formula	space group	system	theory	remark	result	observed
GaS	R-3m	(0001) surface	r²SCAN	-	ionization energy 6.18 eV	GaS (P63/mmc): ionisation energy = 6.5 eV (ultraviolet photoemission in ultrahigh vacuum)
HfZrO4	P-1	(1-11) surface	r²SCAN	-	surface energy 1.20 J/m2	-
CsOTe2Ti2	P4/mmm, no. 123	-	r²SCAN	-	net magnetic moment 0.00 μB/atom	-
AsRbS6	Pmn2_1, no. 31	-	r2SCAN+rVV10	-	volume 27.5 Å³/atom	-
Ru4ZnSi3	P4/mmm	(112) surface	r²SCAN	-	work function 4.81 eV	-
(001) BaGeMg surface	P4/nmm, no. 129	-	r²SCAN	-	surface energy 0.29 J/m2	-
(102) NiPt2Rh3 surface	P4/mmm, no. 123	-	r²SCAN	-	surface energy 2.17 J/m2	-
TiCoRu2Al2	P3m1	-	r2SCAN, from the Fermi surface	-	mean plasma frequency 2.92 eV	-
In3Li2N15Zr10	C2, no. 5	-	r²SCAN	-	volume 12.0 Å³/atom	-
(0001) Al2BeCo3 surface	P-3m1, no. 164	non-spin-polarized	r²SCAN	-	surface energy 3.06 J/m2	-
TaNi4Pb	F-43m	-	r²SCAN	-	shear modulus 62 GPa; Young's modulus 168 GPa	-
(001) GaGeIrMgRh2 surface	Pnma, no. 62	-	r²SCAN	on (001), O next to Mg, H to Ir	barrier to splitting adsorbed H2O in r2SCAN 0.59 eV; transition-state energy for splitting H2O in r2SCAN -0.2 eV	-